First-principles data

Within HSE06, LaAg2Si2 (I4/mmm) (remark: doubtful: it includes the strain energy of another functional's geometry) is found to have an energy of formation of -0.50 eV/atom.
Within r2SCAN, TiAl5TaMn2 (Cm) is found to have a density of states within about 0.2 eV of the Fermi level of 0.626 states/eV per atom.
MgCd3Hf4N8 (C2) was studied in HSE06, where its volume equals 15.1 Å³/atom.
When unstrained ZnCN2 (I-42d) is measured, the volume is 13.16 Å³/atom (293 K, diffraction). Within rev-vdW-DF2, ZnCN2 (zinc cyanamide) (R-3m) ([1-100] axis strained uniaxially by -1%) is found to have a volume of 10.7 Å³/atom.
Within HSE06, CoCu3Sn4 (P-3m1) (remark: without LO-TO splitting) is found to have a top optical phonon of 230 cm-1.
Ti3Pt2NiSi3 (P3m1) ([11-20] axis strained uniaxially by -1%) was studied in LDA, where its calculated smallest direct gap equals 1.253 eV.
Within HSE06+D3, CH4 (methane) (I-43m) (under an applied pressure of 1 GPa) is found to have a mean electron mass of 0.63 m_e.
ZnCu7 (Fm-3m) was studied in PBEsol, where its lattice constant a equals 7.198 Å, its density equals 9.086 g/cm³ and its mean distance to the nearest neighbour equals 2.545 Å.
Within PET-OMat-S (machine-learned potential), TiFe3Tl2 (P4/mmm) is found to have an energy of formation of 0.32 eV/atom.
Within PBEsol, a nanosheet of In3GaTe4 (uniaxial ε = -0.75% along the shortest lattice translation) (remark: doubtful) is found to have a mean electron mass of 0.18 m_e.
Within HSE06, Sc4AuAg2Cd (R-3m) ([0001] axis strained uniaxially by +3%) is found to have a density of states within about 0.2 eV of the Fermi level of 0.551 states/eV per atom.
MnAg3Se4 (I-42m) (alternating spin-up and spin-down (110) planes) was studied in HSE06, where its net moment equals 0.00 μB/atom.
Ca2MgNi4Al3 (P-4m2) (+0.8% uniaxial strain along [001]) was studied in vdW-DF2 (remark: doubtful), where its density of states within about 0.2 eV of the Fermi level equals 0.589 states/eV per atom.
Within LDA, Al2CuAgO4 (P-6m2) is found to have a calculated band gap of 1.43 eV.
Within LDA+SOC, URhSn (P-62m) is found to have a net moment of 0.57 μB/atom.
Within LDA, InAl5PSb5 (P3m1) is found to have a volume of 28.1 Å³/atom.